wurtzite beryllium selenide
functional: GGA-PBEsol
static dielectric constant κ: 7.7

tetragonal ordered Sn<sub>0.2</sub>Si<sub>0.8</sub>C [I-4m2]
functional: r²SCAN
static dielectric constant κ: 10.6

2H-SnS2 [P-3m1], at 3 GPa
functional: PBE+D3(BJ)
static dielectric constant κ: 16.9
measured: SnS2 (P-3m1) at ambient pressure: static permittivity = 6.2 (along c)

monoclinic CsLuC<sub>2</sub>O<sub>6</sub> [C2/c], at a pressure of 10 GPa
functional: GGA-PBEsol
static dielectric constant κ: 7.7

3C-germanium carbide
functional: GGA-PBEsol
static dielectric constant κ: 11.0

low cristobalite (silica), +2% biaxial strain in (100), no Poisson relaxation
functional: GGA-PBEsol
static dielectric constant κ: 3.9
measured: unstrained SiO2 (cristobalite, P41212): static permittivity = 3.81 (ceramic, microwave frequency)

chalcopyrite ZnSnP2 [I-42d]
functional: GGA-PBEsol
remark: doubtful
static dielectric constant κ: 14.7
measured: static permittivity = 10 (chalcopyrite, 300 K)

Al5InSb6 [P31m], -1% biaxial strain in the (0001) plane
functional: LDA
remark: doubtful
static dielectric constant κ: 13.4

LaYO3 [P-3m1], +3.6% biaxial strain in the (0001) plane
functional: LDA
static dielectric constant κ: 28.9
measured: LaYO3 (Pnma): static permittivity = 29 (film, La2O3 and Y2O3 combined 1:1)

GaAlPAs [R3m], -1% biaxial strain in the (11-20) plane
functional: GGA-PBEsol
remark: doubtful
static dielectric constant κ: 12.4

AlN [F-43m], -2% biaxial strain in the (111) plane
functional: PW91
static dielectric constant κ: 8.2
measured: AlN (F-43m): static permittivity = 8.07 (film, from the ellipsometric dielectric function)

cubic TiPtSi [F-43m]
functional: GGA-PBE
static dielectric constant κ: 23.5

rhombohedral ordered Mg<sub>0.5</sub>Zn<sub>0.5</sub>O [R3m], +2.4% biaxial strain in (0001), no Poisson relaxation
functional: GGA-PBEsol
static dielectric constant κ: 8.3

MgSO4 [I-4]
functional: GGA-PBEsol
static dielectric constant κ: 3.5
measured: MgSO4 (phase not stated): static permittivity = 8.2 (298 K)

Zn2SeTe [P-4m2]
functional: GGA-PBEsol
remark: doubtful
static dielectric constant κ: 11.5

tetragonal PbSiC<sub>2</sub> [P-4m2], cell parameters taken from SnSiC<sub>2</sub>
functional: GGA-PBE
static dielectric constant κ: 15.2

trigonal BaCd<sub>2</sub>P<sub>2</sub> [P-3m1]
functional: GGA-PBE
remark: doubtful
static dielectric constant κ: 24.2

strontiofluorite (strontium fluoride), (110) biaxial strain, ε = -1%
functional: GGA-PBEsol
static dielectric constant κ: 6.9
measured: unstrained SrF2 (fluorite, Fm-3m): static permittivity = 6.4647 (298 K)

cubic potassium fluoride (KF) [Fm-3m], +1% axial strain in the [001] direction
functional: PBE+D3(BJ)
static dielectric constant κ: 6.0
measured: unstrained KF (Fm-3m): static permittivity = 5.46

BaMgOS [Cmcm]
functional: GGA-PBEsol
static dielectric constant κ: 20.3

cubic perovskite YAlO3 [Pm-3m], at 15 GPa
functional: GGA-PBE
static dielectric constant κ: 180.4
measured: YAlO3 (Pnma) at ambient pressure: static permittivity = 16 (300 K, at 10 GHz)

trigonal ordered ZnS<sub>0.75</sub>Se<sub>0.25</sub> [P3m1]
functional: GGA-PBEsol
static dielectric constant κ: 9.3

tetragonal ordered In<sub>0.5</sub>Al<sub>0.5</sub>N [I-42d], (001) biaxial strain, ε = +1.2%
functional: GGA-PBEsol
remark: doubtful
static dielectric constant κ: 11.0

LuNbO4 [P2/c], on the lattice of InNbO4
functional: GGA-PBEsol
static dielectric constant κ: 26.9
measured: unstrained LuNbO4 (C2/c): static permittivity = 17.4 (ceramic, microwave frequency (GHz))